Simulation summary

Calculations on Au3CuCa2 (Fmmm) with DFT-r2SCAN yield a formation enthalpy of -0.63 eV per atom. Calculations on HfAg2BaSe4 (I222) with r2SCAN+rVV10 yield a formation enthalpy of -1.17 eV per atom. Calculations on NbNiCu (P6/mmm) with DFT-r2SCAN yield a formation enthalpy of -0.08 eV per atom. Calculations on GaRh4Cr3 (I4/mmm) with DFT-r2SCAN yield a formation enthalpy of -0.29 eV per atom. Calculations on Rb2LiCl3 (Cmcm) with r2SCAN+rVV10 yield a formation enthalpy of -2.23 eV per atom. Calculations on Ga5Rh3 (P-1) with DFT-r2SCAN yield a formation enthalpy of -0.63 eV per atom. With r2SCAN+rVV10, we obtain for C6H13FO5 (P2_1) a formation enthalpy of -0.61 eV per atom. Calculations on Ti2FeCoIr2In2 (P-4m2) with DFT-r2SCAN yield a formation enthalpy of -0.44 eV per atom. With DFT-r2SCAN, we obtain for Ag3PtTi8 (P4/mmm) a formation enthalpy of -0.21 eV per atom. Calculations on PuAgTlCl6 (P-31c) with r2SCAN+U yield a formation enthalpy of -1.55 eV per atom. Calculations on CeCo4B4-type Rh4LuB4 with DFT-r2SCAN yield a formation enthalpy of -0.62 eV per atom. With DFT-r2SCAN, we obtain for Ga2Zn2LaCa2 (R-3m) a formation enthalpy of -0.48 eV per atom. With DFT-r2SCAN, we obtain for Zn3ZrY (Cmcm) a formation enthalpy of -0.35 eV per atom. With DFT-r2SCAN, we obtain for Au2F (C2) a formation enthalpy of -0.48 eV per atom. With DFT-r2SCAN, we obtain for Zn3PdHf2 (P6/mmm) a formation enthalpy of -0.39 eV per atom. Calculations on NdPrCs2S4 (P2/m) with r2SCAN+rVV10 yield a formation enthalpy of -2.13 eV per atom. Calculations on FeVB (P-62m) with DFT-r2SCAN yield a formation enthalpy of -0.50 eV per atom. Calculations on Ti2AsN (R3m) with DFT-r2SCAN yield a formation enthalpy of -1.39 eV per atom. Calculations on AlCu2Pd4La (R-3m) with DFT-r2SCAN yield a formation enthalpy of -0.56 eV per atom. Calculations on Al2ZnAg9 (P4/mmm) with DFT-r2SCAN yield a formation enthalpy of -0.02 eV per atom. With r2SCAN+rVV10, we obtain for Pb2AgCsCl6 (P1) a formation enthalpy of -1.43 eV per atom. With r2SCAN+rVV10, we obtain for vacancy-ordered double perovskite rubidium hexachlorotitanate a formation enthalpy of -2.19 eV per atom. Experiment gives Rb2TiCl6 (Fm-3m) a formation enthalpy of -1778 kJ/mol (powder, 298.15 K, National Bureau of Standards evaluation of solution calorimetry and decomposition pressures). Calculations on AgMg3Ba2Ge4 (P-4m2) with DFT-r2SCAN yield a formation enthalpy of -0.43 eV per atom. With r2SCAN+rVV10, we obtain for Bi4Ir (R-3m) a formation enthalpy of 0.03 eV per atom.